Simulation summary

Within DFT (PBEsol), FeCaSrN2 [No. 12] (remark: not the ground state) is found to have a volume per atom of 16.6 Å^3/atom. Within AM05, Mo2NbSiN2 [No. 99] (remark: doubtful: it includes the strain energy of another functional's geometry) is found to have a ΔEf of -0.28 eV atom⁻¹. GeH2ClI [No. 33] was studied in HSE06+D3, where its theoretical band gap equals 4.69 eV. AlAgGeO4 [No. 82] (ordering with I-4 symmetry, 33% of pairs unlike) was studied in HSE12s (remark: doubtful: it includes the strain energy of another functional's geometry), where its E_rel (reference: I-4 ordering, 100% unlike pairs) equals 59.44 meV/atom. Within GLLB-SC, Al7GaP2As6 [No. 6] is found to have a hole effective mass (harmonic mean over directions) of 0.297 m_0. Cs2UO2Cl4 [C2/m] (+1.5% biaxial strain in the (010) plane) was studied in M05, where its theoretical minimum direct energy gap equals 5.033 eV. Within optPBE-vdW, PdPt2TeSe5 [No. 8] is found to have a volume per atom of 22.4 Å^3/atom. Within WC, TaFeGa5 [P4/mmm] is found to have a DOS within ~0.2 eV of EF of 0.525 states/eV per atom. TlSnAgS3 [No. 63] ((001) biaxial strain, ε = +1.6%) was studied in vdW-DF-cx, where its theoretical band gap equals 0.38 eV. Within r2SCAN meta-GGA, Zr3PO [No. 148] (ordering with R-3 symmetry, 62% of pairs unlike) is found to have a volumetric mass density of 6.086 g cm⁻³, a mean nearest-neighbor separation of 2.373 Å, an a of 5.949 Å and a lattice parameter c of 34.25 Å. CaPt2ZnSn [P4/nmm] was studied in AM05, where its volume per atom equals 19.7 Å^3/atom. Within MACE-MPA-0 (machine-learned potential), Ga2Mn5Ge [No. 119] ((001) biaxial strain, ε = -1%) (remark: not the ground state) is found to have an energy difference ΔE with respect to the unstrained lattice of 0.891 meV/atom and a half-trace of the in-plane stress tensor (compression negative) of -1.090 GPa. Within evGW@r2SCAN, C8H6Te2 [No. 14] is found to have a theoretical band gap of 3.90 eV. Ir3Fe [No. 221] was studied in vdW-DF, where its volume per atom equals 14.6 Å^3/atom. Sr3As2 [Immm] was studied in optB86b-vdW (remark: doubtful: it includes the strain energy of another functional's geometry), where its ΔEf equals -1.04 eV atom⁻¹. Experimentally, Sr3As2 (phase not stated) has a formation enthalpy of -147.3 kcal/mol (298 K). Sc6S2OSe6 [No. 44] was studied in HSE06 hybrid DFT, where its theoretical band gap equals 3.35 eV. Hg6Se4TeS [No. 21] was studied in DFT-LDA, where its volume per atom equals 27.7 Å^3/atom. Within PET-OMat-S (machine-learned potential), AgFe8 [No. 139] ((001) biaxial strain, ε = -1.2%) is found to have a volume per atom of 12.3 Å^3/atom. Within PBEsol+D3(BJ), Ba5As2OTe [No. 123] (fixed Ba5Sb2OTe cell) is found to have a theoretical minimum direct energy gap of 0.526 eV. Within DFT-LDA, CdTe [Pnma] is found to have a volume per atom of 31.1 Å^3/atom. As measured, CdTe (F-43m) has a volume of 34.01 Å³/atom (diffraction). Rb2TeO2F4 [No. 87] ([100] axis strained uniaxially by -2.25%) was studied in evGW@r2SCAN, where its theoretical band gap equals 8.52 eV. SnPd2Pt [No. 123] was studied in DFT (PBEsol), where its ΔEf equals -0.51 eV atom⁻¹. Within DFT (PBEsol), RuMo3V4 [No. 123] is found to have a volume per atom of 13.8 Å^3/atom. Sr3Al2Ge2 [Immm] was studied in OFR2, where its theoretical band gap equals 0.00 eV. D019 Fe3Ge [No. 194] ((0001) biaxial strain, ε = -1.2%) was studied in PBEsol+DMFT, where its largest local d moment surviving at long times in the paramagnet equals 1.273 μ_B, its max. d-shell μ_inst equals 2.084 μ_B and its mass enhancement factor equals 3.190. Within PBEsol+SOC, IrSi2 [Fm-3m] is found to have a DOS within ~0.2 eV of EF of 0.324 states/eV per atom and a mean magnitude of the group velocity on the Fermi surface of 7.859 10⁵ m/s. CsMnC3N3 [Fm-3m] (-0.75% uniaxial strain along [111]) was studied in DFT (PBEsol), where its volume per atom equals 15.4 Å^3/atom. Within MEAM (force field), MoPd4 [I4/m] (+1% biaxial strain in the (001) plane) is found to have a volume per atom of 14.9 Å^3/atom. Within HSE06 hybrid DFT, K4Li2AlGaP4 [I222] (at 6 GPa) is found to have a theoretical minimum direct energy gap of 2.818 eV and a hole effective mass (harmonic mean over directions) of 0.902 m_0. Within r2SCAN+SOC, SnTe2 [No. 205] ((111) biaxial strain, ε = -1.5%) (remark: doubtful) is found to have a DOS within ~0.4 eV of EF of 0.468 states/eV per atom. Within SevenNet-l3i5+D3(BJ) (machine-learned potential), HfS2O6 [P-3m1] is found to have a ΔEf of -1.99 eV atom⁻¹. A two-dimensional (2D) nanosheet of NpSO5 (under an in-plane biaxial strain of +1.2%) was studied in HISS, where its E_vac − E_CBM equals 4.86 eV.